Computed values

Formula & Space group & System & Method & Remark & Result & lab value \\
\hline
anatase-type zirconium oxide & I4₁/amd & -1.5% biaxial strain in the (001) plane & GW (G₀W₀@PBE) & - & theoretical smallest valence-to-conduction band gap at the same k-point 6.080 eV & unstrained ZrO2 (monoclinic, P21/c): smallest direct gap 5.3 eV (electron energy loss spectroscopy) \\
wurtzite AlAs & P63mc & +1.5% uniaxial strain along [1-100] & PBE & - & theoretical smallest valence-to-conduction band gap at the same k-point 1.532 eV & unstrained AlAs (F-43m): smallest direct gap 2.9 eV (300 K) \\
NaLaZr2O6 & Fm-3m & - & PBEsol & - & theoretical smallest valence-to-conduction band gap at the same k-point 2.500 eV & - \\
diamond-cubic Ge & Fd-3m & - & LAK & - & theoretical smallest valence-to-conduction band gap at the same k-point 0.298 eV & - \\
YGa₃In₂N₆ & P3m1 & - & PBE & - & theoretical smallest valence-to-conduction band gap at the same k-point 0.621 eV & - \\
C40 CrSi2 & P6222 & - & PBE & - & theoretical smallest valence-to-conduction band gap at the same k-point 0.550 eV & smallest direct gap 0.67 eV (optical absorption) \\
SrBiO2I & Cmcm & +1% biaxial strain in the (010) plane & PBE0@PBE & - & theoretical smallest valence-to-conduction band gap at the same k-point 4.923 eV & - \\
WSO6 & P4mm & - & HSE06@PBE & - & theoretical smallest valence-to-conduction band gap at the same k-point 3.239 eV & - \\
HfSSe & R3m & - & revTPSS & doubtful: the gap is so narrow that the bands may be crossed or inverted & theoretical smallest valence-to-conduction band gap at the same k-point 1.015 eV & - \\
TiSi₂C₃ & P6₃mc & - & GW (G₀W₀@PBE) & - & theoretical smallest valence-to-conduction band gap at the same k-point 1.786 eV & - \\
rubidium hydroxide (RbOH) & P2₁/m & - & B3LYP & - & theoretical smallest valence-to-conduction band gap at the same k-point 4.933 eV & - \\
FeKTe₂ & C2/c & -1.5% biaxial strain in the (010) plane & HSE06 & - & theoretical smallest valence-to-conduction band gap at the same k-point 1.329 eV; maximum spin magnetic moment on a single atom 3.552 μ_B & - \\
In2AlAs3 & I-4m2 & - & PBE0@PBE & - & theoretical smallest valence-to-conduction band gap at the same k-point 1.550 eV & - \\
GaCd₂CuS₄ & I4̄2m & -3.6% biaxial strain in the (100) plane & HSE06 & - & theoretical smallest valence-to-conduction band gap at the same k-point 1.849 eV & - \\
hafnium(IV) nitride (Hf₃N₄) & I4̄3d & - & HSE06@PBE & - & theoretical smallest valence-to-conduction band gap at the same k-point 3.070 eV & Hf3N4 (cubic Th3P4 type, I-43d): band gap 1.8 eV (nearly direct; spectroscopy combined with theory, soft X-ray spectroscopy) \\
lanthanum lutetium oxide (LaLuO₃) & P3m1 & - & GW (G₀W₀@PBE) & doubtful & theoretical smallest valence-to-conduction band gap at the same k-point 4.995 eV & LaLuO3 (Pnma): optical gap 5.6 eV (at an unstated temperature, on a single crystal) \\
potassium cadmium trichloride (KCdCl₃) & Pm3̄m & - & PBEsol+D3 & - & theoretical smallest valence-to-conduction band gap at the same k-point 2.508 eV & - \\
1T-zirconium diselenide & - & - & B3LYP & - & theoretical smallest valence-to-conduction band gap at the same k-point 2.154 eV & smallest direct gap 1.61 eV \\
ordered WS₀.₂₅Se₁.₇₅ & P3m1 & -1% uniaxial strain along [11-20] & LDA & - & theoretical smallest valence-to-conduction band gap at the same k-point 1.235 eV & - \\
ordered In₀.₅Al₀.₅P₀.₇₅As₀.₂₅ & Pm & - & HSE06@PBE & - & theoretical smallest valence-to-conduction band gap at the same k-point 1.769 eV & - \\
ordered KTa₀.₅Nb₀.₅O₃ & P4/mmm & at 8 GPa & PBEsol & - & theoretical smallest valence-to-conduction band gap at the same k-point 2.037 eV & - \\
AlGa₂P₃ & I4̄m2 & -0.75% biaxial strain in the (001) plane & PBEsol & - & theoretical smallest valence-to-conduction band gap at the same k-point 1.707 eV & - \\
AlB5As6 & P-62m & - & HSE03 & - & theoretical smallest valence-to-conduction band gap at the same k-point 0.952 eV & - \\
Sn₅Ge₇ & C2 & +1.5% biaxial strain in the (010) plane & HSE06 & - & theoretical smallest valence-to-conduction band gap at the same k-point 0.439 eV & - \\
rocksalt zinc(II) oxide & - & +1.6% biaxial strain in the (001) plane & GLLB-SC & - & theoretical smallest valence-to-conduction band gap at the same k-point 3.239 eV & unstrained ZnO (wurtzite, P63mc): band gap 3.37 eV (bulk) \\
lanthanum yttrium sulfide (LaYS₃) & P3m1 & +1.2% uniaxial strain along [0001] & GW (G₀W₀@PBE) & - & theoretical smallest valence-to-conduction band gap at the same k-point 3.288 eV & unstrained LaYS3 (P21/m): band gap 2.0 eV (at an unstated temperature) \\
InYN₂ & P3m1 & - & HSE06 & - & theoretical smallest valence-to-conduction band gap at the same k-point 1.825 eV & - \\
spinel zinc indate & - & +2% uniaxial strain along [111] & HSE06@PBE & - & theoretical smallest valence-to-conduction band gap at the same k-point 2.582 eV & - \\
CuAlF4 & Cmmm & at 2 GPa & GW (G₀W₀@LDA) & - & theoretical smallest valence-to-conduction band gap at the same k-point 3.460 eV & - \\
pyrochlore lanthanum zirconate & - & - & r2SCAN0 & - & theoretical smallest valence-to-conduction band gap at the same k-point 6.712 eV & - \\
Zn4S3O & Cm & +2.4% biaxial strain in the (010) plane & GW (G₀W₀@PBE) & - & theoretical smallest valence-to-conduction band gap at the same k-point 1.505 eV & - \\
ordered Sc₀.₅In₀.₅N & P4/mmm & - & GW (G₀W₀@PBE) & - & theoretical smallest valence-to-conduction band gap at the same k-point 1.166 eV & - \\